HfNbSe$_{4}$ in P2/m, monoclinic, freestanding sheet, 1 ML / DFT (r2SCAN) (remark: doubtful) / density of states within about 0.2 eV of the Fermi level 0.420 states/eV per atom
In$_{3}$Ga$_{3}$PAs$_{5}$ in R3, rhombohedral / DFT (PBEsol) / lattice constant a 7.120 Å / lattice constant c 20.44 Å
Co$_{2}$Pd$_{2}$N in P4/mmm, tetragonal / DFT (PBE) (remark: doubtful: the cell and its end members may not have kept one structure) / energy of mixing from Co4N and Pd4N in the Pm-3m structure -24.80 meV/atom
MgZnW2O8 in P2, neutral W vacancy (site 2 of 2), 24-atom cell / DFT (PBE) / mean outward shift of the defect site's first shell of neighbours -0.202 Å / largest shift of a host atom 1.688 Å
W2TiMoSi8 in P-1 / DFT (PBE) / volume 13.8 Å³ per atom
α-NaHg / DFT (r2SCAN) / density of states within about 0.4 eV of the Fermi level 0.370 states/eV per atom
AuSn$_{4}$, (001) surface slab, film thickness ~10 Å / DFT (PBE) / density of states within about 0.2 eV of the Fermi level 0.475 states/eV per atom
Pd$_{2}$Ni$_{3}$, (100) surface slab, ~7 Å slab cut parallel to the {211} planes of the cubic parent structure / DFT (PBE) / density of states within about 0.2 eV of the Fermi level 1.639 states/eV per atom / spin polarisation near the Fermi level -81.34 % / largest spin moment on one atom 0.844 μB
Al$_{3}$GaF$_{12}$ in Im$\bar{3}$m, cubic / PBE+D3(BJ) / mean electron effective mass 0.62 electron masses
WPBr in R3m, rhombohedral / PBE+D3(BJ) / formation energy -0.17 eV per atom
Si$_{3}$Ge$_{5}$ in P$\bar{4}$3m, cubic / GW (G0W0@PBE) / calculated band gap 0.82 eV
AlB2-type NbB2 in P6/mmm, (10-11) surface, 12.5 Å film / DFT (r2SCAN) / work function 4.33 eV [measured: NbB2 (P6/mmm): work function 4.07 eV (298 K)]
Ba3Zn3AsPTeO14 in P3 / PBE+D3 / formation energy -1.99 eV per atom
CoCu in P$\bar{3}$m1, trigonal / EAM (force field) / shear modulus (Hill average) 56.61 GPa / Young's modulus (Hill average) 150.3 GPa / elastic constant C11 250.7 GPa / elastic constant C12 108.8 GPa / elastic constant C13 83.03 GPa / elastic constant C33 253.2 GPa
Ti$_{3}$CuAl$_{2}$(001) in P2/m, monoclinic, film thickness 6.8 Å / DFT (PBE) / mean distance to the nearest neighbour 2.619 Å / distance between the film's outermost nuclei 4.622 Å / shortest distance between two atoms 2.528 Å
Au in I4/mmm, (100) surface, 5.1 Å film / EAM (force field) / surface energy 1.43 J/m² [measured: Au (fcc, Fm-3m): mean surface energy 1.4 J/m² (solid surface tension)]
HfTiO$_{4}$ in P321, trigonal / DFT (PBEsol) / highest zone-centre vibration of the computed cell 978.9 cm⁻¹
W$_{2}$ZrMoTe$_{8}$ in Pm, monoclinic / SevenNet-0 (machine-learned potential) (remark: doubtful: it includes the strain energy of another functional's geometry) / energy of mixing from WMoTe4 and WZrTe4 in the Pmn21 structure 11.26 meV/atom
Mo6MnFeAl4 in I4mm / DFT (PBEsol) / density of states within about 0.4 eV of the Fermi level 0.723 states/eV per atom / spin polarisation near the Fermi level 1.84 % / largest spin moment on one atom 0.968 μB / energy of mixing from Mo3MnAl2 and Mo3FeAl2 in the P4mm structure 1.113 meV/atom
Ge$_{3}$Sn$_{2}$SiN$_{8}$ in Pm, monoclinic / PBEsol+D3 / mean electron effective mass 0.23 electron masses
TiSi$_{2}$O$_{6}$ in C222, orthorhombic / DFT (r2SCAN) / calculated widest gap near the Fermi level 4.886 eV / calculated gap between filled and empty levels 4.886 eV
Pb$_{3}$Cd$_{2}$Se$_{5}$(010) in C2/m, monoclinic, film thickness 12.0 Å / HSEsol / electron affinity 3.53 eV
Sn2SiC in R3m / DFT (LDA) / density of states within about 0.2 eV of the Fermi level 0.218 states/eV per atom / mean Fermi velocity 3.797 10⁵ m/s
PbO in P4/nmm / DFT (LDA) / volume 18.8 Å³ per atom [measured: volume 19.83 Å³/atom (295 K, diffraction)]
PdNiGeSi in Pmn21, (010) surface, 16.6 Å film / DFT (PBE) / work function 4.59 eV
In$_{2}$AsSb(11$\bar{2}$0) in P3m1, trigonal, film thickness 4.4 Å / MS2 / ionization potential 5.26 eV
zinc-blende SiGe(110) in F$\bar{4}$3m, cubic, H-capped slab of thickness 9.8 Å / DFT (PBEsol) / electron affinity 3.49 eV
TiSi in Cmmm, orthorhombic, Hf$_{\mathrm{Ti}}$, 1/16 substitution / PET-MAD-S 1.6 (machine-learned potential) / substitution energy 0.36 eV
K$_{4}$AgAuAs$_{2}$ in C2/m, monoclinic / PET-MAD-S 1.6 (machine-learned potential) / volume 29.5 Å³ per atom
LaScSb in I4/mmm, (100) surface, 6.7 Å film / DFT (PBE) / work function 2.50 eV
layered hexagonal AlN in P63/mmc, (0001) surface, 12.6 Å film / HSE06@PBE / calculated band gap 4.47 eV [measured: bulk AlN (P63mc): band gap 6.02 eV (298 K, direct)]
In4Te3S, sheet / DFT (PBE) (remark: doubtful) / electron affinity 3.77 eV